[GGA-PBE] MgZnO2 (P3m1), (11-20) surface, 4.9 Å film (remark: doubtful: it includes the strain energy of another functional's geometry): surface energy = 1.36 J/m²
[PET-OMat-S (machine-learned potential)] ordered W0.5Mo0.5Si2 (P4/mmm, No. 123): volume = 13.6 Å³ per atom
[LDA] LaAlGe (I41md, No. 109): lattice constant a = 4.275 Å, lattice constant c = 14.61 Å, density = 5.934 g/cm³, mean distance to the nearest neighbour = 2.702 Å, shortest distance between two atoms = 2.435 Å; vs expt.: a = 4.336, c = 14.828 Å (diffraction)
[PET-OMat-S (machine-learned potential)] LiGaSSe (Pmn21, No. 31), (100)-oriented surface, 9.7 Å film: surface energy = 0.22 J/m²
[GGA-PBEsol] AgW (Pm-3m, No. 221): density of states within about 0.4 eV of the Fermi level = 1.074 states/eV per atom, energy of mixing from W and Ag in the Im-3m structure = 1132 meV/atom
[GGA-PBEsol] Ta2NbVN4 (P3m1), W substituting for Nb (site 2 of 2), 25% W: lattice constant a = 2.907 Å, lattice constant c = 21.72 Å, mean distance from the doped site to its 6 nearest neighbours = 2.150 Å, change in volume per atom = -0.277 %
[GGA-PBE] ScZn2 (I41/amd, No. 141), (001)-oriented surface, 17.7 Å film: density of states within about 0.2 eV of the Fermi level = 0.742 states/eV per atom
[GGA-PBEsol] L11 NiCu (R-3m), neutral H interstitial, 32-atom cell, Cu-rich: formation energy = -0.18 eV
[HSE06+D3(BJ)] wurtzite ZnSe (P63mc, No. 186): theoretical band gap = 2.58 eV; vs expt.: band gap 2.79 eV (wurtzite, 0 K)
[GGA-PBE] orthorhombic PtSi (Pnma, No. 62), (010)-oriented surface, 5.4 Å film (remark: doubtful: it includes the strain energy of another functional's geometry): surface energy = 1.48 J/m²
[GGA-PBEsol] Mg2SO (P4/mmm, No. 123) (remark: doubtful: the cell and its end members may not have kept one structure): energy of mixing from MgO and MgS in the Fm-3m structure = 373.3 meV/atom
[PBE+rVV10L] bcc Fe, (111)-oriented surface, 7.2 Å film: work function = 4.10 eV; vs expt.: work function 4.81 eV (bcc, single crystal, (111) face, photoemission)